* Zn3InGa3 in P63/mmc: r2SCAN meta-GGA electrons per atom (filled shells, Ga 4s) 1.3, band centre from the Fermi level (filled shells, Ga 4s) -5.81 eV, electrons per atom (filled shells, Ga 4p) 2.2, band centre from the Fermi level (filled shells, Ga 4p) -3.94 eV
* Cs2LiBiCl6 in Fm-3m: r²SCAN+rVV10 nearest neighbours (Li–Cl) 2.55 Å, nearest neighbours (Bi–Cl) 2.70 Å, nearest neighbours (Cs–Cl) 3.71 Å
* Y2Co2IrB6 in Cmmm: r2SCAN meta-GGA calculated band gap with spin-orbit coupling 0.00 eV
* PuNiC2 in Amm2: r2SCAN meta-GGA plasma frequency 0.95 eV, rms Fermi velocity 1.09 ×10⁵ m/s, resistivity times mean free path 65.7 ×10⁻¹⁶ Ω m², lowest plasma frequency 0.78 eV, highest plasma frequency 1.03 eV, resistivity times mean free path along best axis 58.6 ×10⁻¹⁶ Ω m²
* Na6CdSi2 in C2/m: r2SCAN meta-GGA energy of formation -0.03 eV/atom
* C6H18O6OsP3S6 in C2/c: r²SCAN+rVV10 volume 11.9 Å³/atom; vs observed: volume = 12.77 Å³/atom (298 K, diffraction)
* KIn5Br6 in C2/m: r²SCAN+rVV10 hole mass (along [10−1]) 0.37 m_e, hole mass (along [101]) 0.54 m_e, hole mass (along b) 0.95 m_e
* Cu2ZnO4 in I4_1/a: r2SCAN meta-GGA elastic constant (C11) 203 GPa, elastic constant (C12) 109 GPa, elastic constant (C13) 168 GPa, elastic constant (C33) 274 GPa, elastic constant (C44) 74.1 GPa, elastic constant (C66) 34.9 GPa